Task: estimate the MACE-MPA-0 (machine-learned potential) result for Pt2ZnAg (P4/mmm).
Answer: E_f -0.24 eV atom⁻¹

Q: What does PBE give for C1 Hf2 N3 Ti2 (Cm) (+0.8% biaxial strain in the (001) plane)?
A: The volume is 11.0 A^3/atom.

Task: estimate the SevenNet-l3i5 (machine-learned potential) result for V4AlTe8 (F-43m).
Answer: volume 26.7 A^3/atom

Task: estimate the PBE result for Bi2 Mn1 Se4 (C2/m) (-1% biaxial strain in the (001) plane).
Answer: magnetization M 0.71 μB/atom

Q: What does PBE give for YSc2Al2N5 (R3m) (+0.75% biaxial strain in the (10-10) plane)?
A: The volume is 11.0 A^3/atom.

Q: What does PET-OMAD-S (machine-learned potential) give for stannite-type Cu2CdSiTe4 (+0.8% uniaxial strain along [110])?
A: The volume is 27.5 A^3/atom.

Task: estimate the PET-OMat-S (machine-learned potential) result for C1 Re2 Si1 Y1 (Cmcm) (+2% biaxial strain in the (001) plane).
Answer: volume 16.1 A^3/atom

Task: estimate the SevenNet-0 (machine-learned potential) result for HfNbTiN3 (Imm2).
Answer: wavenumber of the lowest-lying optical phonon at the Brillouin zone centre (negative if imaginary) 40.80 cm-1

Q: What does PET-OMat-S (machine-learned potential) give for Hf1 S4 Ti1 (P-3m1) (remark: doubtful: it includes the strain energy of another functional's geometry)?
A: The E_f is -1.39 eV atom⁻¹.

Q: What does PBEsol give for Sb1 Te1 Th1 (P4/nmm)?
A: The volume is 28.9 A^3/atom.

Q: What does PBE give for Co1 Fe1 Ni1 Pt1 (Pmmm) (+0.75% biaxial strain in the (001) plane)?
A: The volume is 12.6 A^3/atom.

Task: estimate the EAM (force field) result for TiW (Cmmm) (-2% biaxial strain in the (001) plane).
Answer: volume 16.3 A^3/atom

Q: What does PET-OMAD-S (machine-learned potential) give for Hg3 Se4 Zn1 (P3m1)?
A: The compression modulus is 52 GPa.

Q: What does PBEsol give for Cu3 Li1 Ni3 Sn1 (Amm2) (-1.6% biaxial strain in the (100) plane)?
A: The volume is 11.9 A^3/atom.

When unstrained SrVO3 (Pm-3m) is measured, the volume is 11.33 Å³/atom (diffraction).
Task: estimate the SevenNet-0 (machine-learned potential) result for cubic SrVO3 (Pm-3m) (+1.2% biaxial strain in the (110) plane).
Answer: volume 12.1 A^3/atom

Task: estimate the SCAN result for monoclinic aluminum niobate (remark: doubtful).
Answer: hole effective mass (harmonic mean over directions) 2.853 m_e

Task: estimate the rSCAN result for N2 Ti1 Zr1 (P4/mmm) (remark: doubtful: it includes the strain energy of another functional's geometry).
Answer: structural energy difference relative to the P2/m form 22.37 meV per atom

Experiment gives unstrained GaN (P63mc) a highest zone-centre phonon of 692 cm⁻¹ (300 K, inelastic x-ray scattering).
Task: estimate the PBEsol result for wurtzite GaN (P63mc) (+1.6% biaxial strain in the (11-20) plane) (remark: without LO-TO splitting).
Answer: maximum zone-center phonon frequency (no LO-TO splitting) 654 cm-1

Q: What does PBEsol give for zinc-blende SiGe?
A: The volume is 21.5 A^3/atom.

Q: What does PBE give for cubic perovskite CsCaF3 (Pm-3m)?
A: The volume is 19.2 A^3/atom.

Q: What does GFN1-xTB (tight binding) give for Ge2 Sn1 (P3m1) (-2.25% biaxial strain in the (0001) plane)?
A: The volume is 26.2 A^3/atom.

Task: estimate the r²SCAN+D3(BJ) result for WVS4 (P-6m2) (+1% biaxial strain in the (0001) plane).
Answer: magnetization M 0.16 μB/atom

Q: What does r²SCAN give for Ge1 Pd3 Pt3 Si2 (P-62m) (+2.4% biaxial strain in the (0001) plane)?
A: The ε⊥ (normal to the (0001) plane) is -3.837 %.

Task: estimate the TPSS result for TiVO4 (P21/c) (-0.5% biaxial strain in the (001) plane).
Answer: magnetization M 0.17 μB/atom